Simulation summary

According to r²SCAN+U, Ga1 O3 Ti1 in P1, #1 has a cell volume per atom of 10.3 Å³/atom.
According to a search for hops corrected in HSE06 (with a learned potential, which alone relaxed some or all structures), Mg1 O4 Zn3 in P-43m, #215 (ion: Cu, by: interstitial, directions: 1) has a HSE06 migration barrier of interstitial Cu along the lowest-energy path of 1.07 eV.
At the DFT-r2SCAN level, the (110) surface plane of Hf3 Ni3 Sb4 in I-43d, #220 (remark: on (110), with the saddle 0.57 eV below the gas) shows a DFT-r2SCAN reaction barrier for NH3 dissociation starting from the free molecule and clean surface of 0.00 eV.
According to DFT-r2SCAN, the (310) surface plane of As3 In1 O12 Sc2 in Imma, #74 has a surface energy per unit area of 0.90 J/m^2.
According to DFT-r2SCAN, Ge1 S8 Sc2 Zr2 in C2/m, #12 has a shear elastic modulus of 32 GPa and an elastic modulus (E) of 76 GPa.
At the DFT-r2SCAN level, a neutral cobalt vacancy defect in Co1 Cu1 Pt2 in P4/mmm, #123 shows a change in net magnetic moment per vacancy of 2.78 μB.
According to the study of adsorption in HSE06 (starting from r²SCAN's structures), the (0001) surface plane of Mg4 N6 Ti3 in R-3m, #166 has a Cl adsorption energy (HSE06) of -1.98 eV, a HSE06 adsorption energy of OH of -2.04 eV and a HSE06 adsorption energy difference E_ads(Cl) − E_ads(OH) of 0.06 eV.
According to DFT-r2SCAN, Hf5 Hg3 N3 in P63mc, #186 has a shear elastic modulus of 69 GPa and an elastic modulus (E) of 180 GPa.
At the DFT-r2SCAN level, the (100) surface of Ba24AgN8F23 in Cm (remark: perhaps lowered by a distortion) shows a surface energy per unit area of 0.34 J/m^2.
According to DFT-r2SCAN, theta-CuAl2 in I4/mcm has a bulk modulus B of 115 GPa. When it is measured, the bulk modulus is 117 GPa (powder, equation of state fit).
At the r²SCAN+rVV10 level, As1 Sn1 Sr1 in P4/nmm, #129 shows a weighted surface energy of the Wulff shape of 0.49 J/m^2, a largest {hkl} Wulff area fraction of 64 %, an equilibrium morphology flatness of 1.13, an elongation of the Wulff shape of 1, a sphericity Ψ of the equilibrium particle shape of 0.80 and a formation energy E_f of 5 nm NPs of -0.771 eV atom⁻¹.
According to DFT-HSE06, Na2Sr3(O2)4 in C2/c has a net magnetization of 0.00 μB per atom.